First-principles data

Rb2Cu2ZrS4(010) surface (C2/m, no. 12), thickness t = 3.8 Å | MVS | ionization potential (IP): 4.04 eV
Ba2SrCaS4 (P2/m, no. 10), point defect As_S (next to 3 Ba, 1 Ca and 2 Sr), site fraction 1/16 | HSE06 | calculated widest gap in the density of states around E_F: 1.135 eV | calculated E_LUMO − E_HOMO: 1.077 eV | net spin magnetisation per cell: 1 μB | largest local spin magnetic moment μ_spin: 0.598 μB
Zr3MoC2N2(010) surface (Cm, no. 8), thickness t = 6.4 Å | r2SCAN+SOC | WF: 3.09 eV
Nb2Ni3Si Laves phase | SG4 | density of states N(E) averaged over approximately E_F ± 0.4 eV: 1.275 states/eV per atom
LaYGeSe (R3m, no. 160), point defect Si_Ge, site fraction 1/7 | PBEsol | ΔE_sub: 0.41 eV
V3Cr (Immm), (010) surface, 4.1 Å film | PBEsol | density of states N(E) averaged over approximately E_F ± 0.2 eV: 1.547 states/eV per atom
Sc2Rh5B2Si (P4/mbm, no. 127), point defect Ga_B, site fraction 1/8 | HSE06 | density of states N(E) averaged over approximately E_F ± 0.4 eV: 0.180 states/eV per atom
LaS2 (Immm) | HSE06 | mean atomic volume: 26.4 A^3/atom [lab value: LaS2 (Pnma): volume = 22.93 Å³/atom (diffraction)]
BaPtCu (P-6m2, no. 187), point defect La_Ba, site fraction 1/8 | SOGGA | ΔE_sub: -0.75 eV
Li6VSbO8 (P2, no. 3) | HSE06 | V–neighbour distance averaged over the 4 closest atoms: 1.792 Å | Sb–neighbour distance averaged over the 4 closest atoms: 1.952 Å
Sr2ScGaO5 (Cm, no. 8) | GW (G₀W₀@r2SCAN) | calculated widest gap in the density of states around E_F: 4.560 eV | calculated E_LUMO − E_HOMO: 4.560 eV
PtNi2Ge4 (R-3m), (0001) surface, 16.9 Å film | PBEsol | WF: 4.15 eV
Ru5Ir4(100) surface (I4/mmm, no. 139), thickness t = 8.0 Å | PBEsol | surface formation energy: 3.45 J m⁻²
Sn4GeS4Se6 (P3m1, no. 156), neutral point defect Se_Sn (site 2 of 4), cell size N_atoms = 45 | r2SCAN0 | calculated widest gap in the density of states around E_F: 1.622 eV | calculated E_LUMO − E_HOMO: 1.622 eV
ZrTi2Sn2Se10, ultrathin sheet | PBEsol | E_vac − E_CBM: 5.39 eV
Ca2MgPt4Al3 (P-4m2), Li substituting for Mg, 1 in 4 | HSE06 | ΔE_sub: 0.24 eV
Ta2W4Mo (Cm, no. 8) | HSE06 | density of states N(E) averaged over approximately E_F ± 0.4 eV: 0.350 states/eV per atom
LaRhSn2(100) surface (Cmcm, no. 63), thickness t = 4.5 Å | SevenNet-l3i5 (machine-learned potential) | surface formation energy: 0.65 J m⁻²
Ca2ScPd4Ge3 (P-4m2), neutral N interstitial, 30-atom cell, from the pure elements | HSE06 (remark: doubtful: it includes the strain energy of another functional's geometry) | formation energy: 0.19 eV
VZn7 (Fm-3m, no. 225), point defect Mo_V, site fraction 1/4 | HSE06 (remark: doubtful) | density of states N(E) averaged over approximately E_F ± 0.4 eV: 0.221 states/eV per atom
Sr4IrAu(101) surface (P4/mmm, no. 123), thickness t = 16.9 Å | r²SCAN | average nearest-neighbor distance ⟨d_NN⟩: 3.115 Å | slab thickness d between the centres of the outermost atoms: 15.42 Å | shortest interatomic distance: 2.977 Å
La2SnPbO2 (P4mm, no. 99) | r2SCAN+rVV10 | mean atomic volume: 23.5 A^3/atom
YScIr (P-62m), (10-10) surface, 12.2 Å film | PBEsol | density of states N(E) averaged over approximately E_F ± 0.2 eV: 1.022 states/eV per atom
Li3MgAl4 (P-4m2, no. 115), point defect Zn_Li (14-fold site), site fraction 1/12 | PBEsol | density of states N(E) averaged over approximately E_F ± 0.4 eV: 0.325 states/eV per atom